{"compound": "rhombohedral MgLaAg2", "space_group": "R-3m", "method": "GGA-PBEsol", "bulk modulus [GPa]": 59}
{"compound": "hexagonal Mg2CdBN3", "space_group": "P63/mmc", "method": "SevenNet-0 (machine-learned potential)", "bulk modulus [GPa]": 87}
{"compound": "orthorhombic InAuSb2", "space_group": "Cmmm", "method": "GGA-PBEsol", "bulk modulus [GPa]": 57}
{"compound": "LaZr3", "space_group": "Cmmm", "method": "r2SCAN meta-GGA", "bulk modulus [GPa]": 67}
{"compound": "tetragonal Zr2Ge", "space_group": "I4/mcm", "method": "BEEF-vdW", "bulk modulus [GPa]": 121}
{"compound": "orthorhombic Sr3SiO", "space_group": "Imma", "method": "MACE-MPA-0 (machine-learned potential)", "bulk modulus [GPa]": 50}
{"compound": "cubic ZnNi2Sb", "space_group": "Fm-3m", "method": "DFT-LDA", "bulk modulus [GPa]": 170}
{"compound": "monoclinic LaGaSe2", "space_group": "P21/m", "method": "GGA-PBEsol", "bulk modulus [GPa]": 62}
{"compound": "monoclinic Rb2AcBiS4", "space_group": "P2/m", "method": "GGA-PBEsol", "bulk modulus [GPa]": 39}
{"compound": "In4BiN3", "space_group": "P-43m", "method": "PET-OMAD-S (machine-learned potential)", "bulk modulus [GPa]": 88}
{"compound": "Fr2Cs2CuBr3", "space_group": "Cmmm", "method": "BLYP+SOC", "bulk modulus [GPa]": 7}
{"compound": "hexagonal LaHgSi", "space_group": "P63/mmc", "method": "GGA-PBEsol", "bulk modulus [GPa]": 82}
{"compound": "trigonal SrMg5P4", "space_group": "P-3m1", "method": "r2SCAN meta-GGA", "bulk modulus [GPa]": 63}
{"compound": "hexagonal K3Bi", "space_group": "P63/mmc", "method": "PET-OMAD-S (machine-learned potential)", "bulk modulus [GPa]": 11}
{"compound": "rhombohedral ordered AlP0.75As0.25", "space_group": "R3m", "method": "GGA-PBEsol", "bulk modulus [GPa]": 83}
{"compound": "tetragonal RhCu2Al", "space_group": "P4/mmm", "method": "GGA-PBEsol", "bulk modulus [GPa]": 185}
{"compound": "Y2AgSn", "space_group": "P4/mmm", "method": "PET-OMAD-S (machine-learned potential)", "bulk modulus [GPa]": 64}
{"compound": "scheelite-type LuVO4", "space_group": "I41/a", "method": "r2SCAN meta-GGA", "bulk modulus [GPa]": 165, "experiment": "LuVO4 (I41/amd): bulk modulus = 147 GPa (powder, high-pressure X-ray diffraction in methanol-ethanol)"}
{"compound": "tetragonal TiPtRu2", "space_group": "P4/mmm", "method": "HSE06 hybrid DFT", "bulk modulus [GPa]": 283}
{"compound": "Cs2HfF6", "space_group": "Fm-3m", "method": "PET-MAD-S 1.6 (machine-learned potential)", "bulk modulus [GPa]": 18}
{"compound": "orthorhombic ordered HgS0.5Se0.25Te0.25", "space_group": "Amm2", "method": "Stillinger-Weber (force field)", "bulk modulus [GPa]": 56}
{"compound": "trigonal K2GaO2F", "space_group": "P-3m1", "method": "PET-OMat-S (machine-learned potential)", "bulk modulus [GPa]": 77}
{"compound": "tetragonal ordered Hf0.5Zr0.5RuBi", "space_group": "P-4m2", "method": "GGA-PBEsol", "bulk modulus [GPa]": 138}
{"compound": "tetragonal RbCsZnO2", "space_group": "I4mm", "method": "N12", "bulk modulus [GPa]": 23}
{"compound": "tetragonal ordered MgS0.2Te0.8", "space_group": "I-4m2", "method": "GGA-PBEsol", "bulk modulus [GPa]": 40}
{"compound": "cubic MnRhTe", "space_group": "F-43m", "method": "r2SCAN meta-GGA", "bulk modulus [GPa]": 114}
{"compound": "Y4GePTe2", "space_group": "P2/m", "method": "HSE06 hybrid DFT", "bulk modulus [GPa]": 71}
{"compound": "trigonal ZrMo2SiC4", "space_group": "P3m1", "method": "HSE06 hybrid DFT", "bulk modulus [GPa]": 209}
{"compound": "monoclinic Ca2MoO5", "space_group": "C2", "method": "PET-OMAD-S (machine-learned potential)", "bulk modulus [GPa]": 79}
{"compound": "rhombohedral BaPdAg2", "space_group": "R-3m", "method": "GGA-PBEsol", "bulk modulus [GPa]": 51}
{"compound": "trigonal MgZn5Se4Te2", "space_group": "P31m", "method": "PET-OMat-S+D3(BJ) (machine-learned potential)", "bulk modulus [GPa]": 55}
{"compound": "orthorhombic Pt5Cd", "space_group": "Cmmm", "method": "PET-OMAD-S (machine-learned potential)", "bulk modulus [GPa]": 226}